According to DFT-r2SCAN, CaRhSi₂P [I4mm, no. 107] has a formation energy of -0.76 eV per atom.
According to DFT-r2SCAN, La₃Bi₃Te₂ [I4/mmm, no. 139] has a formation energy of -1.34 eV per atom.
In experiments on Cu2In (P63/mmc), the formation enthalpy is -24 kJ/mol (η). According to r2SCAN+rVV10, eta-Cu₂In [P6₃/mmc, no. 194] has a formation energy of 0.06 eV per atom.
At the DFT-r2SCAN level, thorium nitride chloride (ThNCl) [P4/nmm, no. 129] shows a formation energy of -2.44 eV per atom.
When V2O5 (Pmmn) is measured, the formation enthalpy is -373 kcal/mol, or -2.311 eV/atom (298 K). According to r2SCAN+rVV10, divanadium pentoxide (V₂O₅) [Cmcm, no. 63] has a formation energy of -2.36 eV per atom.
In the lab, InS (Pnnm) shows a formation enthalpy of -138.1 kJ/mol (298.15 K). According to DFT-r2SCAN, indium(II) sulfide (InS) [I4/mmm, no. 139] has a formation energy of -0.66 eV per atom.
According to DFT-r2SCAN, Ba₃Ge₂C₆H₃ [P3m1, no. 156] has a formation energy of -0.37 eV per atom.
According to DFT-r2SCAN, LiLu3O4 [Pm-3m] has a formation energy of -3.00 eV per atom.
At the DFT-HSE06 level, BiCdO₂I [P2₁/m, no. 11] shows a formation energy of -1.04 eV per atom.
According to r2SCAN+D4, W2Mo3Se2S8 [P3m1] has a formation energy of -0.90 eV per atom.
Experiment gives SbSeI (Pnma) a formation enthalpy of -77.31 kJ/mol (powder, 298 K, electromotive force). According to HSE06+D3, antimony selenide iodide (SbSeI) [Pnma, no. 62] has a formation energy of -0.35 eV per atom.
At the HSE06+D3 level, CuGaCl₄ [P4̄2c, no. 112] shows a formation energy of -1.11 eV per atom.